{"compound": "ordered Zr0.5Ti0.5Sb", "space_group": "R-3m", "method": "r2SCAN", "formation enthalpy [eV atom⁻¹]": -0.5}
{"compound": "PSe2S3F", "space_group": "P1", "method": "PET-MAD-S 1.6+D3(BJ) (machine-learned potential)", "volume per atom [Å³/atom]": 25}
{"compound": "InGaAlP3", "space_group": "P6_3mc", "method": "r2SCAN", "total (electronic + ionic) dielectric constant": 11}
{"compound": "N", "space_group": "C2/c", "system": "under an applied pressure of 4 GPa", "measured": "N2 (Pa-3): optical gap = 8.5 eV (film, 6 K, VUV absorption)", "method": "HSE06+D3(BJ)", "computed VBM–CBM gap [eV]": 8.8}
{"compound": "ordered Cd0.5Hg0.5Te", "space_group": "Pmc2_1", "method": "HSE06", "volume per atom [Å³/atom]": 35}
{"compound": "stannite Ag2CdSnSe4", "measured": "Ag2CdSnSe4 (orthorhombic, Cmc21): formation enthalpy = -300.8 kJ/mol (298 K, EMF)", "method": "MS1", "formation enthalpy [eV atom⁻¹]": -0.3}
{"compound": "Rb2ThBr2I4", "space_group": "C2/m", "method": "r2SCAN+D3(BJ)-ATM+SOC", "computed minimum direct band gap [eV]": 3.462}
{"compound": "Ti3Mo3Ge2Si", "space_group": "P-62m", "system": "+1% uniaxial deformation along [0001]", "method": "PBEsol", "lowest q = 0 optical phonon frequency ν_opt (minus sign if imaginary) [1/cm]": 125.7}
{"compound": "TiAu4Ag", "space_group": "C2/m", "method": "PBEsol", "remark": "doubtful: the cells may differ in a second way, such as a distortion that only some of them made, so their differences needn't come from the stated change", "near-Fermi-level density of states (DOS, window half-width ≈ 0.2 eV) [states/eV per atom]": 0.596, "direction-averaged Drude plasma frequency [eV]": 4.079, "(ρλ)_avg over directions [10⁻¹⁶ Ω m²]": 14.76}
{"compound": "Mg4HgS2Se3", "space_group": "R3m", "method": "PET-OMAD-S (machine-learned potential)", "G_VRH [GPa]": 13.87, "E_Hill [GPa]": 38.09, "single-crystal elastic constant C11 [GPa]": 73.55, "single-crystal elastic constant C12 [GPa]": 41.42, "single-crystal elastic constant C13 [GPa]": 36.50, "single-crystal elastic constant C33 [GPa]": 75.34}
{"compound": "GaAlB2N4", "space_group": "Pm", "system": "-1.5% biaxial strain in the (010) plane", "method": "r2SCAN", "computed minimum direct band gap [eV]": 4.758}
{"compound": "SrLaAu2Sb2", "space_group": "P-3m1", "method": "vdW-DF-cx", "near-Fermi-level density of states (DOS, window half-width ≈ 0.2 eV) [states/eV per atom]": 0.374}
{"compound": "ordered Ge0.5Si0.5C", "space_group": "R3m", "method": "r2SCAN", "remark": "doubtful: two programs disagree under PBEsol", "basal-plane (⊥ c) lattice thermal conductivity at T = 300 K [W/mK]": 212.9}
{"compound": "2H-SnS2", "space_group": "P-3m1", "method": "PET-MAD-S 1.6+D3(BJ) (machine-learned potential)", "volume per atom [Å³/atom]": 23}
{"compound": "ZrAuAg2", "space_group": "Pmm2", "method": "r2SCAN", "lattice parameter along the a axis [Å]": 3.062, "cell parameter along the b axis [Å]": 3.724, "lattice constant c [Å]": 6.538, "ρ [g/cc]": 11.23, "average distance from each atom to its closest neighbor [Å]": 2.867}
{"compound": "CuNbVO6", "space_group": "P1", "method": "PBEsol+U", "remark": "doubtful: it includes the strain energy of another functional's geometry", "mixing energy relative to CuV2O6 and CuNb2O6 in the P-1 structure [meV per atom]": 31.66}
{"compound": "SrPb3S4", "space_group": "R-3m", "system": "+1% strain along the [1-100] axis, no transverse cell relaxation", "method": "r2SCAN", "remark": "doubtful", "average high-frequency dielectric constant": 9.076, "zero-frequency electronic refractive index (directional average)": 3.013}
{"compound": "zincblende GaN", "system": "(110) biaxial strain, ε = -1%", "method": "PET-MAD-S 1.6 (machine-learned potential)", "total energy per atom referenced to zero strain [meV per atom]": 2.958, "mean in-plane stress σ∥ (positive = tensile) [GPa]": -4.240}
{"compound": "Au2ZnGeS3Te", "space_group": "Cm", "method": "optPBE-vdW", "near-Fermi-level density of states (DOS, window half-width ≈ 0.2 eV) [states/eV per atom]": 0.157}
{"compound": "Pb3SnSeTe3", "space_group": "P4/mmm", "system": "+3% equibiaxial strain in (001), other strain components zero", "method": "PET-OMat-S (machine-learned potential)", "remark": "without LO-TO splitting", "highest phonon wavenumber at q = 0 (without LO–TO splitting) [1/cm]": 121}
{"compound": "Be3Zn3S5Se", "space_group": "P3m1", "system": "(0001) biaxial strain, ε = -2%", "method": "r2SCAN", "total (electronic + ionic) dielectric constant": 8}
{"compound": "MnFe2Hf3Sb6", "space_group": "P-31m", "method": "SevenNet-0 (machine-learned potential)", "remark": "doubtful: it relaxed to a cell whose proportions differ from the given one's by over 8%", "formation enthalpy [eV atom⁻¹]": -0.3}
{"compound": "CsKTlTaSe4", "space_group": "I222", "method": "PBEsol", "total (electronic + ionic) dielectric constant": 11}
{"compound": "HgZnSSe", "space_group": "P6_3mc", "method": "LDA", "volume per atom [Å³/atom]": 23}
{"compound": "ordered Mg0.5Cd0.5S", "space_group": "P3m1", "system": "-2% uniaxial deformation along [1-100]", "method": "HSE06", "computed VBM–CBM gap [eV]": 2.8}
{"compound": "CaVMnP2", "space_group": "I-4m2", "method": "LDA", "net spin moment [μB/atom]": 0.3}
{"compound": "YCo2BGe", "space_group": "I4mm", "method": "LDA", "near-Fermi-level density of states (DOS, window half-width ≈ 0.2 eV) [states/eV per atom]": 0.459}
{"compound": "Hf3TiCN3", "space_group": "Immm", "method": "PBEsol", "lowest q = 0 optical phonon frequency ν_opt (minus sign if imaginary) [1/cm]": 123.0, "electron-phonon mass enhancement parameter λ": 0.538, "electron mean free path λ (300 K) [nm]": 6.232}
{"compound": "Cd5S2Se2Te", "space_group": "R3m", "method": "PET-OMat-S+D3(BJ) (machine-learned potential)", "volume per atom [Å³/atom]": 28}
{"compound": "Li2CdSnSeSTe2", "space_group": "Cm", "method": "r2SCAN", "volume per atom [Å³/atom]": 28}
{"compound": "ZnGa4P4S", "space_group": "R3m", "system": "(11-20) biaxial strain, ε = +0.5%", "method": "r2SCAN", "computed minimum direct band gap [eV]": 1.889}
{"compound": "RuPb2", "space_group": "I4/mcm", "method": "HSE06", "ΘD (elastic) [K]": 221.9}